Within PBEsol, In₃Hg₂Au₃Se₈ [P4̄] is found to have a computed energy gap of 0.00 eV. Within r²SCAN+D3(BJ), GeBiSe [C2/m] (on the lattice of GeSbSe) is found to have a computed energy gap of 0.00 eV. Within HSE06, Mo₂PtSe₄Te₂ [P3m1] is found to have a computed energy gap of 0.00 eV. Within r²SCAN+rVV10+SOC, AlAu₆La₂ [P3̄m1] (-1.6% uniaxial strain along [0001]) is found to have a computed energy gap of 0.00 eV. Within WC, In₈Al₂P₈BiSb [Pm] (+2% biaxial strain in the (010) plane) is found to have a computed energy gap of 0.00 eV. W₂NbB₆ [R3̄m] was studied in HSE06, where its computed energy gap equals 0.00 eV. Al6AsN5 [P31m] was studied in HSE06, where its computed energy gap equals 3.98 eV. Within r²SCAN-L, Fe2Pt [P-3m1] (at 5 GPa) is found to have a computed energy gap of 0.00 eV. Cd₂SeTe [P3m1] (+1% biaxial strain in the (11-20) plane) was studied in HSE06, where its computed energy gap equals 0.94 eV. Ge₃SiC₄ [P6̄m2] (-1% uniaxial strain along [11-20]) was studied in rev-vdW-DF2, where its computed energy gap equals 1.41 eV. Within PBEsol, MnBaCO₃F₂ [P6₃/m] (no spin) is found to have a computed energy gap of 0.00 eV. RhPbO₃ [P6₃/mmc] (on the lattice of BaRhO3) was studied in MS-B86bl, where its computed energy gap equals 0.00 eV. IrTi₅ [C2/m] was studied in rev-vdW-DF2, where its computed energy gap equals 0.00 eV. SiGe₅O₁₂ [Cm] (at 6 GPa) was studied in HSE06, where its computed energy gap equals 5.61 eV. SC16 GaAs [Pa-3] (+2% uniaxial strain along [110]) was studied in HISS, where its computed energy gap equals 0.25 eV. Experimentally, unstrained GaAs (cubic, F-43m) has a band gap of 1.4 eV (298 K). Within HSE06, Al₅Ni₄Cu [P3m1] (at 2 GPa) is found to have a computed energy gap of 0.00 eV. Within r2SCAN, Pd₂MnMg [R3̄m] is found to have a computed energy gap of 0.00 eV. Within r²SCAN+SOC, BaSrAu3Ge4As [Pmm2] is found to have a computed energy gap of 0.00 eV. Within r²SCAN+rVV10, CrVC [P3̄1m] is found to have a computed energy gap of 0.00 eV. Within ωB97X, Sr₂Si₃O₈ [C2/m] is found to have a computed energy gap of 10.48 eV. Ni₅Co₂Ru₂ [C2/m] was studied in r2SCAN, where its computed energy gap equals 0.00 eV. AsOF [Cc] (at 4 GPa) was studied in r²SCAN+D3(BJ), where its computed energy gap equals 4.55 eV. Al₅P₂AsSb₂ [Imm2] (at 1.5 GPa) was studied in mBJ, where its computed energy gap equals 1.53 eV. cubic perovskite SrFeO3 [Pm-3m] (spins parallel) was studied in HSE06, where its computed energy gap equals 0.00 eV. As measured, SrFeO3 (Pm-3m) has a band gap of 0.0 eV (film, ellipsometry). Ti₂CaBaO₆ [Pmm2] (+2.4% biaxial strain in the (100) plane, other dimensions held) was studied in HSE06, where its computed energy gap equals 4.03 eV. GaSeBr₇ [Pc] (+1% uniaxial strain along [100]) was studied in GW (G0W0 from PBEsol), where its computed energy gap equals 3.72 eV. Within evGW0@r²SCAN, Cd₄GeSiO₈ [P2/m] (+1.6% biaxial strain in the (010) plane) is found to have a computed energy gap of 1.94 eV. Within HSE06, diindium pentatelluride [C2/m] is found to have a computed energy gap of 0.00 eV. Within PBEsol+D3(BJ), AlSe2 [P-1] (on the lattice of AlS2) is found to have a computed energy gap of 0.48 eV. Within LDA, CuRu₂Ti₃ [P3̄m1] (on the lattice of Ti3Co2Cu) is found to have a computed energy gap of 0.00 eV. Within r2SCAN, hexaindium heptasulfide [P2₁/m] (+0.8% uniaxial strain along [010]) is found to have a computed energy gap of 0.46 eV. Experimentally, unstrained In6S7 (P21/m) has a band gap of 0.93 eV (optical band-edge spectroscopy). Within HSE06, Au3Ni5 [I-4m2] (no spin) is found to have a computed energy gap of 0.00 eV.